First-principles data

At the MGGAC level, CrFeCoSi in F-43m, No. 216 shows a net spin moment of 0.75 μ_B/atom. Experiment gives CrFeCoSi (alloy, Fm-3m) a saturation moment per atom of 0.705 μB (saturation magnetization).

According to GGA-PBEsol, Cs₂PuBrCl₅ in Cm, No. 8 has a bulk modulus B_0 of 12 GPa.

According to GAM, Ba₂P in Pnnm, No. 58 has a heat of formation of -0.46 eV atom⁻¹.

At the MACE-MPA-0 (machine-learned potential) level, Nb2Ag in C2/m shows a maximum zone-centre vibrational frequency of the computational cell of 200.5 cm⁻¹.

According to MS-B86bl, BaMn₂Sb₂ in I4/mmm, No. 139 (+3% strain along [100], no Poisson relaxation) (remark: not the ground state) has a DOS within ~0.2 eV of E_F of 0.727 states/eV per atom, a spin polarization near E_F of -36.13 % and a highest spin magnetic moment among all atomic sites of 3.813 μ_B. In experiments on BaMn2Sb2 (I4/mmm), the ordered moment is 3.83 μB (for Mn, at 6 K, by neutron diffraction, on a single crystal).

At the GGA-PBEsol level, AlBAsSb in Pmm2, No. 25 (under biaxial strain of -1% in the (001) plane) shows a DOS within ~0.2 eV of E_F of 0.104 states/eV per atom, a strain energy of 1.924 meV atom⁻¹ and an average of the two in-plane principal stresses (tension taken as positive) of -1.408 GPa.

At the ωB97X level, AgAuAl₂O₄ in P-6m2, No. 187 (uniaxial strain ε = +3% along [0001]) shows a calculated minimum direct band gap of 7.166 eV.

At the vdW-DF3-opt1 level, P₂Se₃ in P2₁/m, No. 11 (remark: doubtful: it includes the strain energy of another functional's geometry) shows a heat of formation of 0.00 eV atom⁻¹.